Volume: theory against experiment

NaNdGa4S8 (Fddd)
- calculated, r²SCAN: 22.38 Å³/atom
- lab: 21.97 Å³/atom (diffraction)

EuPdCd (Pnma)
- calculated, PBE+U: 24.79 Å³/atom
- calculated, GGA-PBE: 23.86 Å³/atom
- calculated, r²SCAN: 23.33 Å³/atom
- lab: 23.61 Å³/atom (diffraction)

C12H12N2O6 (P-1)
- calculated, r²SCAN+rVV10: 8.98 Å³/atom
- lab: 9.74 Å³/atom (298 K, diffraction)

RbBa2P5O15 (Pc)
- calculated, GGA-PBE: 15.84 Å³/atom
- calculated, GGA-PBEsol: 15.04 Å³/atom
- calculated, HSE06: 15.45 Å³/atom
- lab: 14.94 Å³/atom (173 K, diffraction)